{"compound": "Na2Pt", "space_group": "P63/mmc", "system": "+1% biaxial strain in the (10-10) plane", "method": "DFT-LDA", "remark": "without LO-TO splitting", "highest phonon wavenumber at q = 0 (without LO–TO splitting) [cm^-1]": 243}
{"compound": "C15 HfZn2", "space_group": "Fd-3m", "method": "DFT (PBEsol)", "density of states within about 0.2 eV of the Fermi energy [states/eV per atom]": 1.163}
{"compound": "anatase titania", "space_group": "I41/amd", "system": "-1% biaxial strain in the (100) plane", "method": "DFT (PBEsol)", "c-axis length [Å]": 9.457, "mass per unit volume [g/cm^3]": 3.947, "avg. NN distance r_NN [Å]": 1.920, "shortest Ti–X distance (X in the first shell) [Å]": 1.911, "distance from titanium to the furthest atom in its first coordination sphere [Å]": 1.994, "strain perpendicular to the (100) plane [%]": 0.856, "expt.": "unstrained TiO2 (anatase, I41/amd): a = 3.78, c = 9.49 Å, density = 3.8 g/cm³"}
{"compound": "PtHg2", "space_group": "P4/mmm", "system": "+3% uniaxial strain along [110], other dimensions held", "method": "PET-MAD-S 1.6 (machine-learned potential)", "softest optical mode frequency at q = 0 (negative if unstable) [cm^-1]": 44.55}
{"compound": "Zr4Al3C6", "space_group": "P63/mmc", "method": "DFT-LDA", "density of states within about 0.4 eV of the Fermi energy [states/eV per atom]": 0.096}
{"compound": "L12 titanium trialuminide", "method": "MACE-MPA-0 (machine-learned potential)", "atomic volume [Å^3/atom]": 16}
{"compound": "CaCuOSe", "space_group": "Pmmm", "system": "on the lattice of CaCuOS", "method": "SCAN", "density of states within about 0.2 eV of the Fermi energy [states/eV per atom]": 0.203, "avg. Fermi velocity v_F [10⁵ m/s]": 7.035}
{"compound": "WMoS4", "space_group": "R3m", "system": "+1.5% uniaxial strain along [1-100]", "method": "MACE-MPA-0+D3(BJ) (machine-learned potential)", "atomic volume [Å^3/atom]": 18}
{"compound": "Se", "space_group": "P3121", "method": "DFT-LDA", "second-order elastic constant C33 [GPa]": 130.5, "second-order elastic constant C44 [GPa]": 60.84, "VRH Poisson's ratio": 0.255, "expt.": "C33 = 74.1 GPa (hexagonal, single crystal, 300 K), C44 = 18.3 GPa (single crystal), Poisson's ratio = 0.27 (trigonal, isotropic value calculated from elastic data)"}
{"compound": "B2 AlRu", "space_group": "Pm-3m", "method": "DFT-LDA", "remark": "without LO-TO splitting", "highest phonon wavenumber at q = 0 (without LO–TO splitting) [cm^-1]": 321}
{"compound": "MgPbSSe", "space_group": "R3m", "system": "-0.8% biaxial strain in the (11-20) plane", "method": "PET-OMAD-S (machine-learned potential)", "energy difference ΔE with respect to the unstrained lattice [meV atom⁻¹]": 0.974, "direction-averaged in-plane stress σ_ip (positive for tension) [GPa]": -0.857}
{"compound": "WSeTe", "system": "freestanding sheet, +1% biaxial strain in its plane", "method": "DFT (PBE)", "softest optical mode frequency at q = 0 (negative if unstable) [cm^-1]": 135.3}
{"compound": "CaCl2-type platinum(IV) oxide", "system": "+2.4% biaxial strain in the (001) plane, other dimensions held", "method": "PET-OMat-S (machine-learned potential)", "softest optical mode frequency at q = 0 (negative if unstable) [cm^-1]": 159.2}
{"compound": "Cd4Mn2Se3Te3", "space_group": "Pm", "method": "DFT (PBE)", "largest on-site spin moment [μ_B]": 4.314}
{"compound": "BeGa2O4", "space_group": "P21/m", "system": "+3.6% biaxial strain in the (001) plane", "method": "r2SCAN meta-GGA", "energy difference ΔE with respect to the unstrained lattice [meV atom⁻¹]": 20.03, "direction-averaged in-plane stress σ_ip (positive for tension) [GPa]": 7.788}
{"compound": "Na2TaNbO6", "space_group": "P4/mmm", "method": "DFT (PBE)", "atomic volume [Å^3/atom]": 13}
{"compound": "NaCl-type potassium fluoride", "method": "DFT-LDA", "remark": "without LO-TO splitting", "highest phonon wavenumber at q = 0 (without LO–TO splitting) [cm^-1]": 212, "expt.": "highest zone-centre phonon = 185.8 cm⁻¹"}
{"compound": "LaCuPCl", "space_group": "R3m", "method": "DFT (PBE)", "harmonic average of the effective mass of holes over crystal directions [m0]": 1.621}
{"compound": "GaAl2B3N6", "space_group": "P-6m2", "method": "HSE06 hybrid DFT", "calculated lowest direct bandgap [eV]": 2.967}
{"compound": "PtPdGeSi", "space_group": "Pmn21", "method": "DFT (PBE)", "remark": "doubtful: it includes the strain energy of another functional's geometry", "energy relative to the Pm ordering [meV atom⁻¹]": -1.478}
{"compound": "In2GaAlP4", "space_group": "R3m", "method": "PBE+D2", "calculated lowest direct bandgap [eV]": 0.812}
{"compound": "Mn3CoNi8", "space_group": "Pmmm", "method": "DFT (PBEsol)", "total magnetic moment per atom [μ_B/atom]": 1.2}
{"compound": "RbTa2O5", "space_group": "Cmmm", "method": "r2SCAN meta-GGA", "formation energy from the elements [eV per atom]": -2.8}
{"compound": "indium sesquioxide (In2O3)", "space_group": "Pbcn", "method": "DFT (PBE)", "calculated energy band gap [eV]": 0.7, "expt.": "In2O3 (Ia-3): band gap = 2.7 eV"}